Simulation summary

| compound | symmetry | system | experiment | functional | remark | result |
|---|---|---|---|---|---|---|
| SrLiSeI | P63mc | - | - | PBE | - | formation energy -1.59 eV/atom |
| ZrLi2Cl6 | P-31m | - | - | HSE06 | - | theoretical least direct gap 4.74 eV |
| Ga3Cu2NiHf3 | P-62m | - | - | r2SCAN | - | volume 15.5 Å³/atom |
| CsCr3Bi5 | Amm2 | - | - | r2SCAN | - | magnetic moment 0.00 μB/atom |
| V5SnC3 | Pmn21 | - | - | PBE | - | density 6.48 g/cm³; energy above competing phases 42 meV/atom; cohesive energy 6.38 eV/atom; states at Fermi level 0.65 per eV per atom |
| Na3BS3 | R-3c | - | Na3BS3 (C2/c): volume = 20.90 Å³/atom (diffraction) | PBE | - | volume 22.8 Å³/atom |
| FeAsO4 | I-4 | - | - | r2SCAN+U | - | shear modulus 10.5 GPa; Young's modulus 26 GPa |
| spinel MnYb2Se4 | - | - | - | r2SCAN | the magnetic order is undecided | largest atomic moment 4.25 μB; magnetisation 0.37 T; size of the spin polarisation at Fermi level 55 %; lead of parallel spins over the best other order 0.0 meV per magnetic atom |
| CsVOF3 | P4bm | - | - | r2SCAN+rVV10 | - | largest atomic moment 0.73 μB; magnetisation 0.00 T; lead of parallel spins over the best other order -10.5 meV per magnetic atom |
| Ga3NiCo4Fe2 | R-3m | - | - | PBEsol | - | volume 11.3 Å³/atom |
| CaCu5-type LaCo5 | P6/mmm | double counting: fixed, kelvin: 600 | - | PBEsol+DMFT at 600 K with a fixed double counting | - | magnetic ions' share of the states at the poorer edge of the gap by DMFT, taken as 0 if there is no gap or a wide band sets it 0.0 %; mean lasting moment of the Co atoms by DMFT 0.8 μB |
| InCs3O3 | C2/m | - | - | r2SCAN | - | formation energy -1.52 eV/atom |
| SnSc2B2 | P-6m2 | NM calculation | - | PBE | - | volume 15.1 Å³/atom |
| Ta2BO2 | P-3m1 | - | - | r2SCAN+rVV10 | - | density 11.28 g/cm³; energy above competing phases 296 meV/atom; cohesive energy 7.56 eV/atom; states at Fermi level 0.32 per eV per atom |
| InNa5O4 | Pmmn | element: Na | - | r2SCAN | - | binding energy of the loosest Na atom 3.58 eV; voltage for the loosest Na atom 3.58 V; volume that the loosest Na atom takes up -0.2 Å³; change of the cell's net moment with one Na atom removed 1 μB |
| MgRb2SiS4 | Fddd | - | - | HSE06 | - | theoretical least direct gap 4.50 eV |